First-principles data

formula	symmetry	case	theory	remark	result	experiment
Ti₃IrGa₅	P6̄2m	-	PBEsol	-	theoretical VBM–CBM gap 0.0 eV	-
Y2VPO8	I-4m2	-	DD-RSH-CAM	-	theoretical VBM–CBM gap 6.7 eV	-
Sr₂Sb₂O₂S₃	C2/m	-2.4% (001) biaxial strain	PBEsol	-	E(ε) − E(0) 9.136 meV per atom; average in-plane stress (tensile positive) -2.976 GPa	-
Bi4Se4IBr2Cl	Cm	-	HSE06+D3(BJ)	-	mean atomic volume 31 Å^3/atom	-
Zr3MnO	Pm-3m	-3% uniaxial strain along [110], other dimensions held	r2SCAN	-	magnetic moment 0.5 Bohr magnetons per atom	-
WSSe	R3m	+1.5% equibiaxial strain in (0001), other strain components zero	HSE06+D3(BJ)	-	theoretical smallest direct gap 2.171 eV; E(ε) − E(0) 7.404 meV per atom; average in-plane stress (tensile positive) 4.523 GPa	WSSe (alloy, P63/mmc): optical gap = 1.77 eV (1 layer, micro-photoluminescence peak)
Na₂AlInH₈	Amm2	-	PBEsol	-	compression modulus 14 GPa	-
GaInF4	C2/c	-	PBEsol	-	mean atomic volume 14 Å^3/atom	-
Rb₃AuI₄	Cmmm	-	PBEsol	-	average ε_∞ 3.175; orientationally averaged refractive index in the long-wavelength limit 1.782	-
Ag2GeCdCl6	R3	-	PBEsol	-	ε_s 19	-
HfTi₂N	Cmmm	-	PET-OMAD-S (machine-learned potential)	-	compression modulus 133 GPa	-
Sb2TlO4F	C2/m	-	PBEsol	-	electron effective mass 0.72 m0	-
RuPtZnAl	F4̄3m	-	vdW-DF	without LO-TO splitting	highest Γ-point phonon frequency 277 cm-1	-
Rh₂PtIn	P4/mmm	-	N12	without LO-TO splitting	highest Γ-point phonon frequency 213 cm-1	-
ordered BaGa₀.₅Al₀.₅	R3m	+3% (0001) biaxial strain	r2SCAN	without LO-TO splitting	highest Γ-point phonon frequency 267 cm-1	-
CsAuZnSe₂	Cmme	+3.38% shear, axes [001] and [100]	HSE12	-	theoretical smallest direct gap 3.135 eV	-
MgHg₂S₃	Cc	uniaxially strained by +1.2% along [010]	MACE-MPA-0 (machine-learned potential)	-	E(ε) − E(0) 0.547 meV per atom; stress along the uniaxial loading direction (positive for tension) 0.568 GPa	-
MgCu₂GeTe₃Se	Cm	in the unit cell of MgCu₂SiTe₃Se	PBEsol	without LO-TO splitting	highest Γ-point phonon frequency 282 cm-1	-
Sc2PN	P4/mmm	at 4.5 GPa	r2SCAN	-	volume strain ε_V -3.184 %	-
LiAg3	Pm-3m	on the lattice of PtAg3	rVV10	without LO-TO splitting	highest Γ-point phonon frequency 270 cm-1	-
Li₄Ba₂Ca₂Sb₃As	Cm	-	PBEsol	doubtful: it relaxed to a cell whose proportions differ from the given one's by over 8%	mean atomic volume 26 Å^3/atom	-
CuBiS₂	Pnma	-	PET-MAD-S 1.6 (machine-learned potential)	-	κ_l,avg (300 K) 2.228 W m⁻¹ K⁻¹; orientation-averaged phonon thermal conductivity at 300 K for isotopically pure material 2.231 W m⁻¹ K⁻¹	thermal conductivity = 0.5 W/(m K) (300 K)
Pb₃SnO₆	R3̄	at 3 gigapascals	PBEsol	without LO-TO splitting	highest Γ-point phonon frequency 665 cm-1	-
CaIn₂PbI₃Br₃	P1	-	HSE06	-	formation enthalpy -1.1 eV atom⁻¹	-